DFT results

PET-MAD-S 1.6 (machine-learned potential) predicts that hexagonal close-packed Nb has a V/N of 18.7 Å³ per atom. Experiment gives Nb (Im-3m) a volume of 17.98 Å³/atom (diffraction).

GGA-PBEsol gives FeCo2 (P-6m2) (+1.2% (0001) biaxial strain) a net spin moment of 1.65 μ_B/atom.

GFN1-xTB (tight binding) predicts that ordered Sn0.125Si0.375Ge0.5 (Amm2) (-2% (001) biaxial strain) has a V/N of 23.7 Å³ per atom.

GLLB-SC gives HfCl4 (P2/c) a calculated E_g^dir of 6.359 eV.

GGA-PBEsol gives SrCdSn2 (Amm2) a DOS within ~0.2 eV of E_F of 0.379 states/eV per atom and an average electron speed at the Fermi level of 7.033 10⁵ m/s.

GGA-PBE predicts that Pt3Pd5Ge8 (Pm) (+1% (100) biaxial strain) has a V/N of 16.9 Å³ per atom.

r2SCAN+rVV10 gives Ga3B5N6P2 (P3m1) an E_f of 0.09 eV per atom.

GGA-PBEsol gives ordered In0.5Ga0.25Al0.25N (Cm) (+2.4% (001) biaxial strain) an average electron effective mass of 0.10 mₑ.